Formula; Symmetry; Case; Method; Calculated electronic band gap [eV]; measured
1T-TiS2; -; -; HSE06+D3(BJ); 0.4; band gap 0.3 eV (give or take 0.1, an indirect gap, at an unstated temperature, by angle-resolved photoemission, on a nearly stoichiometric sample)
ScAgZrS4; Imma, #74; -; DFT (PBEsol); 0.3; -
Hf2NbCN2; I4mm, #107; -; HSE12s+SOC; 0.0; -
RbAu2AsSe4; I222, #23; P = 1.5 GPa; DFT (PBEsol); 0.0; -
SrAgLaIn; P4mm; on the lattice of SrMgLaIn; DFT (PBEsol); 0.0; -
Al5As2Sb3; R3m; -; HISS; 1.5; -
LiGePSe; R3m, #160; -; WC; 0.0; -
BaMg2As2; Fddd; -; hybrid DFT (HSE06); 1.4; -